Calculated properties

1. RbLi2AsCl6 (R-3): MS-B86bl hole mass (harmonic mean over directions) 4.820 m_e
2. Hf4GaC3 (P63/mmc), boron atom occupying a carbon lattice site (site 2 of 2), substitution level 1/18: r2SCAN meta-GGA lattice constant a 3.300 Å, lattice constant c 24.56 Å, mean distance from the doped site to its 6 nearest neighbours 2.340 Å, change in volume per atom 0.608 %
3. CsKNiC4N4 (C2/c), neutral missing potassium atom, pure-element reservoirs, 44-atom supercell: DFT (PBEsol) formation energy 4.56 eV
4. InGaSe2 (P3m1), neutral Se vacancy (site 4 of 4), 32-atom cell, from the pure elements: r²SCAN+D3(BJ) formation energy 2.38 eV
5. La4YIn5 (P4/mmm), (101) surface, 11.2 Å film: r2SCAN meta-GGA surface energy 1.12 J/m²
6. ZrTiAg8 (C2/m): r2SCAN meta-GGA mean distance from Zr to its 12 nearest neighbours 2.928 Å, mean distance from Ti to its 12 nearest neighbours 2.915 Å
7. YBiO3 (R-3): HSE06 hybrid DFT calculated smallest direct gap 4.006 eV [observed: YBiO3 (defective fluorite-type cubic, Fm-3m): smallest direct gap = 3.6 eV (film, spectroscopic ellipsometry and optical transmission)]
8. (100) SrScAgTe3 surface (P21/m), 16.2 Å thick film: MS2 (remark: doubtful: it includes the strain energy of another functional's geometry) surface energy 0.61 J/m²